First-principles data

| Compound | Space group | Case | Theory | Result | experiment |
|---|---|---|---|---|---|
| Li2TlInS4 | I-4, #82 | - | r2SCAN | shortest Li–S distance 2.43 angstrom; shortest In–S distance 2.47 angstrom; shortest Tl–S distance 2.55 angstrom | - |
| Tl3Ba2US6 | C2/m | - | r2SCAN+rVV10 | Pugh's ratio B/G 2.06; longitudinal acoustic velocity 3.07 km/s; transverse elastic wave velocity v_t 1.66 km/s; average elastic wave velocity v_m 1.86 km/s; Debye temperature θ_D 178 K; minimum lattice contribution to the thermal conductivity 0.37 W/m-K | - |
| ErMoO4F | P2_1/c, #14 | - | r2SCAN | electron DOS effective mass 6.4 m0; effective DOS N_c (T = 300 K) 4.1e+20 cm⁻³; splitting between the lowest and second-lowest conduction bands 0.00 eV; hole effective mass 3.3 m0; hole DOS effective mass 4.3 m0; effective density of states in the valence band at room temperature 2.2e+20 cm⁻³ | - |
| Y2NiFeO6 | P2_1/c, #14 | - | r2SCAN+U | O 2p orbital occupancy per atom 5.0; occupied O 2p band center relative to the Fermi level -3.22 eV | - |
| FeH10C8O12 | P-1, #2 | - | r2SCAN+U+rVV10 | electron effective mass m* (in-plane) 3.3 m0; electron DOS effective mass 5.8 m0; effective DOS N_c (T = 300 K) 3.5e+20 cm⁻³; energy offset of the next same-spin conduction band 0.34 eV; separation between the spin-up and spin-down conduction band minima 0.01 eV; hole effective mass 22 m0 | - |
| BaPdTlPb | Cmc2_1, #36 | - | r2SCAN | ρλ along the worst axis 24.6 ×10⁻¹⁶ Ω m² | - |
| TlAg5Te4 | Immm, #71 | - | r2SCAN+rVV10 | formation enthalpy -0.05 eV atom⁻¹ | - |
| CaCrNpO6 | C2/c, #15 | - | r2SCAN | m_e* 8.10 m0 | - |
| C8H16N6NiO4 | P2_1/c, #14 | - | r2SCAN+rVV10 | electron mass 2° off the c-axis 37 m0 | - |
| La3CoTe | P6_3/m, #176 | - | r2SCAN+rVV10 | EFG tensor eigenvalue V_zz for La -4.45 ×10²¹ V/m²; electric field gradient asymmetry η at the lanthanum nucleus 0.70; magnitude of e²qQ/h at the La site 22.2 MHz; maximum lanthanum nuclear quadrupole resonance (NQR) frequency 4.50 MHz; EFG tensor eigenvalue V_zz for Co -4.85 ×10²¹ V/m²; electric field gradient asymmetry η at the cobalt nucleus 0.01 | - |
| Ca2Bi2O2S3 | C2/m, #12 | - | r2SCAN shifted to the HSE06 gap | refractive index (589 nm, 5° from c) 2.44; refractive index nearly perpendicular to (100) at a wavelength of 589 nm 3.27; refractive index n_b at 589 nm 3.36 | - |
| NiPtBi2 | P-3m1, #164 | - | r2SCAN | mean atomic volume 21.1 Å3/atom | - |
| FeP2O7 | Cc, #9 | - | r2SCAN+U | calculated E_gap 0.91 eV | - |
| Sr4PdPt3 | Pmm2, #25 | - | r2SCAN | real part of the dielectric function at 633 nm 3.2; imaginary relative permittivity (2nk) at 633 nm 12 | - |
| CsInNpCl6 | P312, #149 | - | r2SCAN+rVV10 | effective density of states in the valence band at room temperature 8.1e+19 cm⁻³; energy separation to the next valence band of the same spin 0.46 eV; ΔE to VB top of opposite spin 0.21 eV | - |
| K2MgUTe4 | P2/m, #10 | - | r2SCAN+rVV10 | calculated energy gap E_g in the insulating spin channel 2.07 eV | - |
| barium zinc oxide | Pna2_1, #33 | - | r2SCAN | mean atomic volume 17.1 Å3/atom | BaZnO2 (P3121): volume 16.84 Å³/atom (diffraction) |
| CsLaGe2O6 | C2/c, #15 | - | r2SCAN | shortest Ge–O distance 1.72 angstrom; shortest La–O distance 2.35 angstrom; shortest Cs–O distance 2.98 angstrom | - |
| C14H26Mo2N3NaO17 | P1, #1 | - | HSE06 | calculated E_gap 3.68 eV | - |
| K5HF4 | C2/m, #12 | - | r2SCAN | electron effective mass along b 0.68 m0; electron effective mass in a direction tilted 9 degrees from the a axis 0.74 m0; effective mass of electrons at an angle of 9° to the normal of the ab plane 1.8 m0 | - |
| TaNbGaC | P63mc | - | r2SCAN | Im ε_inter at ħω = 3 eV 18; Im ε_inter at ħω = 5 eV 10 | - |
| YbTh(PO4)2 | C2, #5 | - | r2SCAN | average Yb Bader charge 1.76 e; average Th Bader charge 2.88 e; average P Bader charge 3.86 e; average O Bader charge -1.55 e | - |
| Mg6ZnMnO8 | P4/mmm | - | r2SCAN+U | pressure derivative of the band gap 21.0 meV/GPa; calculated V(dE_g/dV) -3.51 eV; fractional change in magnetic moment per fractional change in volume 0.09; modulus of hydrostatic compression 167 GPa | - |
| BaRuRhAs2 | I-4m2 | - | r2SCAN | magnitude of e²qQ/h at the Ru site 6.52 MHz; maximum ruthenium nuclear quadrupole resonance (NQR) frequency 1.96 MHz; EFG tensor eigenvalue V_zz for Rh 2.67 ×10²¹ V/m²; electric field gradient asymmetry η at the rhodium nucleus 0.00; EFG tensor eigenvalue V_zz for As 4.16 ×10²¹ V/m²; electric field gradient asymmetry η at the arsenic nucleus 0.95 | - |
| TlPaOBr4 | C2/m, #12 | - | r2SCAN+rVV10 | EFG tensor eigenvalue V_zz for Tl -0.81 ×10²¹ V/m²; electric field gradient asymmetry η at the thallium nucleus 0.93; EFG tensor eigenvalue V_zz for Pa -40.8 ×10²¹ V/m²; electric field gradient asymmetry η at the protactinium nucleus 0.38; EFG tensor eigenvalue V_zz for O 1.10 ×10²¹ V/m²; electric field gradient asymmetry η at the oxygen nucleus 0.19 | - |
| Ti5Ta2Rh | Fmm2, #42 | - | r2SCAN | CIE 1976 lightness 81; a* value -3; CIE b* 5; chroma (C*_ab) 6 | - |
| CaInSb | Cmcm, #63 | Mössbauer signal from 121Sb nuclei | r2SCAN+rVV10 | chemical isomer shift of antimony with respect to InSb 1.01 mm/s; Mössbauer quadrupole coupling of antimony 7.06 mm/s; EFG tensor eigenvalue V_zz for Sb -16.1 ×10²¹ V/m²; electric field gradient asymmetry η at the antimony nucleus 0.13 | - |
| Rb4CdU3O12 | Im-3m, #229 | - | HSE06 | calculated band-gap energy (incl. SOC) 3.22 eV | - |
| Ti2I2BrCl | Pmn2_1, #31 | - | r2SCAN+U+rVV10 shifted to the HSE06 gap | n (E ∥ a, λ = 589 nm) 2.16; refractive index n_b at 589 nm 2.18; refractive index along the c axis at 589 nm 2.04 | - |
| Hg2SiO4 | Fddd, #70 | - | r2SCAN+rVV10 | energy separation between the two highest valence bands 0.30 eV | - |
| RbLiMg(BH4)4 | Aea2, #41 | - | r2SCAN | mean atomic volume 10.2 Å3/atom | - |
| cupric hexafluorosilicate | P-1, #2 | - | HSE06 | maximum magnitude of the atomic-sphere moment μ(Cu) 0.86 Bohr magnetons | - |